First-principles data

Crystal & Space group & Case & Functional & Remark & Result & expt. \\
\hline
VBaSe$_3$ & P6$_3$/mmc, hexagonal & spins alternating (0001) planes & LDA & - & magnetic moment per atom 0.00 μB per atom & - \\
PbHgO$_3$ & R32, rhombohedral & +2% biaxial strain in the (0001) plane & r2SCAN & - & energy relative to the unstrained structure 8.071 meV per atom; half-trace of the in-plane stress tensor (compression negative) 4.567 GPa & - \\
FeTiPb$_2$O$_6$ & P4/mmm, tetragonal & - & PET-OMat-S (machine-learned potential) & - & elastic tensor component C$_{44}$ 87.42 GPa; Poisson's ratio (Voigt–Reuss–Hill average) 0.285; polycrystalline longitudinal sound velocity 5.422 km/s; polycrystalline shear wave velocity 2.974 km/s; elastic Debye temperature θ$_D$ 426.5 K & - \\
ordered Mo$_{0.25}$W$_{0.75}$S$_{0.5}$Se$_{1.5}$ & - & isolated sheet, +3% biaxial strain in its plane & PBE & doubtful & EA 4.01 eV & - \\
LiCaCu4 & Cmmm & +0.5% biaxial strain in the (100) plane & MACE-MPA-0 (machine-learned potential) & - & energy relative to the unstrained structure 0.183 meV per atom; half-trace of the in-plane stress tensor (compression negative) 0.365 GPa & - \\
platinum dibismuthide & I4/mmm, tetragonal & +2% biaxial strain in the (001) plane, other dimensions held & PBE+D3(BJ) & - & mean nearest-neighbour (NN) spacing 2.992 Å; min. Bi–1NN distance 2.992 Å; maximum distance from Bi to its first-shell neighbors 2.992 Å & - \\
ordered AlP$_{0.75}$As$_{0.25}$ & Amm2, orthorhombic & +2% biaxial strain in the (001) plane, other dimensions held & PBE & doubtful & conduction-band effective mass 0.31 mₑ & - \\
SnRuSr$_2$O$_6$ & C2/m, monoclinic & +2% biaxial strain in the (100) plane, other dimensions held & PBE & - & magnetic moment per atom 0.20 μB per atom & - \\
germanium selenide & - & isolated sheet & r2SCAN & - & calculated minimum direct energy gap 1.066 eV & - \\
BaAg2GeS4 & I-42m & +3% biaxial strain in the (001) plane & PBE & - & volume 25.2 A^3/atom & unstrained BaAg2GeS4 (I-42m): volume = 23.36 Å³/atom (diffraction) \\
wurtzite cadmium telluride & P6$_3$mc, hexagonal & - & BLYP & - & volume 38.8 A^3/atom & CdTe (F-43m): volume = 34.01 Å³/atom (diffraction) \\
SrTiO3 & P4mm & - & HSE06 & - & calculated E$_{gap}$ 3.25 eV & SrTiO3 (perovskite): band gap = 3.2 eV (n-type anode, band-gap light photon energy) \\